Calculated properties

crystal	space group	case	functional	remark	top optical phonon [cm-1]	experiment
β-Si3N4	P63/m	+1.2% uniaxial strain along [1-100]	PBE	without LO-TO splitting	1022	unstrained Si3N4 (P63/m): highest zone-centre phonon = 1047 cm⁻¹ (Raman)
CdCl2-type NiCl2	R-3m	+1% biaxial strain in the (0001) plane	rev-vdW-DF2	without LO-TO splitting	259	-
wurtzite AlN	-	(0001) in-plane biaxial strain of +1.5%, no out-of-plane cell relaxation	PBE	without LO-TO splitting	689	AlN (F-43m): highest zone-centre phonon = 646 cm⁻¹ (film, infrared spectroscopic ellipsometry)
ScLaBiFeO6	R3	-	SevenNet-l3i5+D3(BJ) (machine-learned potential)	without LO-TO splitting	603	-
As1 In7 P6	Cm, no. 8	-	GFN1-xTB (tight binding)	without LO-TO splitting	345	-
4H-Ge	-	(0001) in-plane biaxial strain of +2%, no out-of-plane cell relaxation	PBEsol	without LO-TO splitting	273	unstrained Ge (diamond, Fd-3m): highest zone-centre phonon = 300.6 cm⁻¹ (Raman)
rutile MgF2	P42/mnm	-	PBEsol+D3(BJ)-ATM	without LO-TO splitting	511	highest zone-centre phonon = 511.2 cm⁻¹ (rutile, single crystal, 300 K, Raman spectroscopy)
As1 Ga3 Sb2	I-4m2, no. 119	at the lattice parameters of In3AsSb2	PBEsol	without LO-TO splitting	186	-